{"compound": "YF3", "space_group": "No. 165", "method": "r2SCAN0", "ε_s": 12.7, "expt.": "YF3 (Pnma): static permittivity = 8.573 (along a, 295 K, polarized infrared reflectance)"}